LiCo(CO3)(PO4) (P21) by r2SCAN+U → field gradient Vzz (Li) 0.154 ×10²¹ V/m², field gradient's asymmetry (Li) 0.64, quadrupole coupling size (Li) 0.149 MHz, highest NQR line (Li) 0.079 MHz, field gradient Vzz (Co) -15.2 ×10²¹ V/m², field gradient's asymmetry (Co) 0.27
ErNb6Sn5 (R-3m) by DFT (r2SCAN) → volume 20.8 Å³/atom [observed: volume 20.46 Å³/atom (293 K, diffraction)]
CuMnGaO4 (P4122) by r2SCAN+U → site moments (Cu) -0.17 μB, site moments (Mn) 2.92 μB
Tl2CuCdF6 (I4/mmm) by hybrid DFT (HSE06) → calculated band gap 4.26 eV
Mg2AgIn2 (Amm2) by DFT (r2SCAN) → calculated band gap 0.00 eV
EuPdPt (Imma) by DFT (r2SCAN) → interband ε2 (3 eV) 11, interband ε2 (5 eV) 6.0
FeCuSb (P4/nmm) by DFT (r2SCAN) → formation energy 0.04 eV/atom
ScAgGe (P-6m2) by DFT (r2SCAN) → mean Bader charge (Sc) 1.57 e, mean Bader charge (Ag) -0.80 e, mean Bader charge (Ge) -0.78 e
UBi (R-3m) by r2SCAN+rVV10 → states at Fermi level with spin-orbit coupling 0.24 per eV per atom
HfPd2Cu (Pmmn) by DFT (r2SCAN) → unscreened plasma energy of free electrons 5.11 eV, least unscreened plasma energy over polarisations 4.16 eV, lowest plasmon 11.25 eV, sunlight absorbed by an opaque piece 46 %, daylight through a 10 nm film 24 %, width of hyperbolic range 0.00 eV
C2H5LiS (P21/c) by r2SCAN+SOC → valence spin splitting 0.00 meV, valence spin splitting coefficient α 0.00 eV Å, conduction spin splitting 0.00 meV, conduction spin splitting coefficient α 0.00 eV Å
Cs2NaGeSb2 (Ibam) by r2SCAN+rVV10 → interband ε2 (3 eV) 9.7, interband ε2 (5 eV) 7.6